Crystal & Space group & Case & Theory & Remark & Result & measured \\
\hline
LaMoN3 & Pna21 & - & a fit to the RPA's screening (on r2SCAN's bands) & - & inverse screening radius 1.44 Å⁻¹ & - \\
monoclinic Na2Se2O7 & C2/c, #15 & - & HSE06 hybrid DFT & - & magnetization M 0.00 μB per atom & - \\
orthorhombic nickel indium aluminum oxide (Ni2InAlO5) & Pmma, #51 & - & r2SCAN+U & - & largest atomic magnetic moment 1.70 μ_B; magnetization 0.00 T; FM stabilisation energy against the most favourable competing order -77 meV per magnetic atom & - \\
orthorhombic molybdenum platinum phosphide (Mo3PtP5) & Pnma, #62 & spin-restricted & r2SCAN+rVV10 & - & crystallographic density Dx 7.34 g cm⁻³; cohesive energy 5.03 eV per atom; N(EF) 0.389 per eV per atom & - \\
pyrite-type ZnSe2 & Pa-3 & - & r2SCAN meta-GGA & - & mean atomic volume 20.9 Å³/atom & - \\
Ca5Te4Se & I4/m & - & SCAN & - & crystallographic density Dx 4.22 g cm⁻³ & - \\
triclinic Bi2SiS5 & P-1, #2 & - & r2SCAN+rVV10 & - & E_f -0.53 eV per atom & - \\
trigonal manganese silver oxide (MnAg6O2) & P-3m1, #164 & - & r2SCAN+rVV10 & - & mean atomic volume 14.7 Å³/atom & - \\
hexagonal magnesium selenide & P-62m, #189 & - & r2SCAN meta-GGA & - & mean atomic volume 26.7 Å³/atom & - \\
monoclinic nickel aluminum oxide (Ni9Al17O34) & C2/m, #12 & - & r2SCAN+U & - & E_f -2.65 eV per atom & - \\
V2Fe4BeSi & P4/mmm & (211) surface, no spin & r2SCAN meta-GGA & - & surface energy σ 3.80 J/m2 & - \\
monoclinic ordered Cs0.4K0.2Li0.4I & C2/m, #12 & - & diffusion Monte Carlo on cohesion (with LDA's fixed nodes) & - & DMC atomization energy per atom 2.94 eV per atom & - \\
GaSnTaO6 & P-1 & - & r2SCAN+rVV10 & - & crystallographic density Dx 7.78 g cm⁻³; energy above the lowest-energy combination of other phases 21 meV atom⁻¹; cohesive energy 6.01 eV per atom & - \\
Sc2ZrO5 & P21/c & - & r2SCAN meta-GGA & - & mean atomic volume 11.7 Å³/atom & - \\
Ge2TeS & Pmc21 & - & r2SCAN+rVV10 & - & mean atomic volume 24.9 Å³/atom & - \\
monoclinic strontium yttrium gallium oxide (Sr2YGaO5) & C2/m, #12 & spin-restricted & r2SCAN+U & - & E_f -3.08 eV per atom & - \\
rhombohedral gadolinium tin oxide (Gd2SnO5) & R-3m, #166 & - & r2SCAN+rVV10 & - & theoretical energy band gap 2.92 eV & - \\
tetragonal zirconium iron germanide (Zr4Fe4Ge7) & I4/mmm, #139 & - & r2SCAN meta-GGA & - & magnetization M 0.00 μB per atom & - \\
orthorhombic lead mercury fluoride (PbHg2F6) & Immm, #71 & - & r2SCAN meta-GGA & - & E_f -1.93 eV per atom & - \\
Hf3Te5 & C2/m & no spin & r2SCAN+rVV10 & - & crystallographic density Dx 8.49 g cm⁻³; cohesive energy 4.97 eV per atom; N(EF) 0.362 per eV per atom & - \\
orthorhombic iron tetraboride & Pnnm, #58 & - & r2SCAN meta-GGA & the magnetic order is undecided & largest atomic magnetic moment 0.13 μ_B; magnetization 0.06 T; magnitude of the spin polarization at the Fermi level 58 %; FM stabilisation energy against the most favourable competing order 2 meV per magnetic atom & - \\
α-gallium germanium telluride & - & - & HSE06 with spin-orbit coupling & - & Eg (HSE06+SOC) 0.54 eV; E_inv (HSE06, negative for inverted bands) 0.54 eV & - \\
monoclinic copper nickel oxide (Cu2Ni2O5) & C2/m, #12 & - & r2SCAN+U & - & energy above the lowest-energy combination of other phases 36 meV atom⁻¹ & - \\
triclinic scandium tantalum nitride (Sc2Ta2N) & P-1, #2 & - & r2SCAN meta-GGA & - & E_f -0.81 eV per atom & - \\
monoclinic Rb8PbGe3S12 & Cm, #8 & start: r²SCAN & derived from DFT (r2SCAN) & - & energy gap Eg of the r²SCAN calculation used as input to G₀W₀ 1.85 eV & - \\
ScNi2Pd4 & Cmmm & double counting: fixed, bands: pbesol, kelvin: 600 & PBEsol+DMFT at 600 K with a fixed double counting, paramagnetic & - & Eg (DMFT, paramagnetic) 0.0 eV; mass renormalisation factor within DMFT 2.58; Sommerfeld coefficient γ per formula unit from DMFT 64.1 mJ/(mol K²); largest PM-state long-lived site magnetic moment along one axis calculated with DMFT 0.57 μ_B; largest equal-time local moment along one axis in DMFT 1.06 μ_B & - \\
tetragonal iron aluminum antimonide (Fe2AlSb) & P4mm, #99 & - & r2SCAN+rVV10 & the magnetic order is undecided & largest atomic magnetic moment 2.67 μ_B; magnetization 0.00 T; magnitude of the spin polarization at the Fermi level 0.00 %; FM stabilisation energy against the most favourable competing order -5 meV per magnetic atom & - \\
triclinic copper nickel oxide (Cu3NiO4) & P-1, #2 & - & r2SCAN+U & - & crystallographic density Dx 6.43 g cm⁻³; energy above the lowest-energy combination of other phases 31 meV atom⁻¹ & - \\
alpha-hexacelsian (barium aluminosilicate) & - & - & diffusion Monte Carlo on cohesion (with LDA's fixed nodes) & - & DMC atomization energy per atom 6.52 eV per atom & - \\
In3P & Cmc21 & no spin & r2SCAN+rVV10 & - & crystallographic density Dx 5.90 g cm⁻³; cohesive energy 3.00 eV per atom; N(EF) 0.255 per eV per atom & - \\
trigonal bismuth niobate & P31, #144 & - & a learned potential, on a structure that the potential relaxed and DFT didn't & - & volume of the MLFF-optimized structure without DFT optimization 19.65 Å³/atom; MLIP formation energy (MLIP-relaxed structure, no DFT relaxation) -2.034 eV per atom; ML-potential decomposition energy (negative if stable, structure relaxed by the potential and not by DFT) 206 meV atom⁻¹ & BiNbO4 (P-1): volume = 13.55 Å³/atom (diffraction) \\
triclinic barium chromium hafnium oxide (BaCrHfO6) & P-1, #2 & - & r2SCAN meta-GGA & - & crystallographic density Dx 6.08 g cm⁻³; energy above the lowest-energy combination of other phases 63 meV atom⁻¹; cohesive energy 6.14 eV per atom & - \\